Computed values

Formula; Symmetry; System; Functional; Theoretical direct band gap [eV]; lab value
lithium chloride; P6₃mc; pressure: 4 GPa; HSE06@PBE; 7.606; LiCl (rock salt, Fm-3m) at ambient pressure: band gap 9.4 eV (mostly low-temperature values)
Cd₂SSe; Pm; -; HSE06@PBE; 1.621; -
magnesium titanium trioxide; R3m; -; PBE; 3.140; MgTiO3 (R-3): band gap 3.7 eV (298 K)
yttrium orthoniobate; I4₁/a; cell parameters taken from YVO₄; PBEsol; 4.163; unstrained YNbO4 (monoclinic fergusonite, C2/c): band gap 4.55 eV (powder, UV-vis diffuse reflectance)
Na₂H₂OS; Pm; -; vdW-DF-cx; 3.043; -
Al₂Ga₄P₃Sb₃; P4̄m2; ε_[110] = -2.4%, uniaxial; PW91; 0.206; -
CdGeO₂; P4/nmm; cell parameters taken from CdSnO₂; HSEsol; 2.703; -
wurtzite cadmium(II) selenide; -; pressure: 6 GPa; r²SCAN0; 2.917; CdSe (P63mc) at ambient pressure: band gap 1.73 eV (bulk)
TiAl₂SrO₆; R32; pressure: 6 GPa; WC+SOC; 1.901; -
MgCa₃LiB₃N₆; R3̄m; (0001) biaxial strain, ε∥ = +3.6%, ε⊥ = 0; HSE06; 3.507; -
GaLuO3; C2/m; -; HSE06@PBE; 4.681; -
digallium trisulfide; R3̄; -; PW91; 0.511; Ga2S3 (Cc): band gap 3.2 eV
Hf₂ZrSSe₅; P3m1; -; r²SCAN+rVV10; 1.404; -
ZnCdMgTe₃; P3m1; (0001) plane strained biaxially by -0.5%; PBE; 0.980; -
chalcopyrite-type LiPN₂; -; (001) plane strained biaxially by -1%; HSE06@PBE; 5.938; -
HfZnMgSiO₆; R3; -; PBE0@PBE; 6.617; -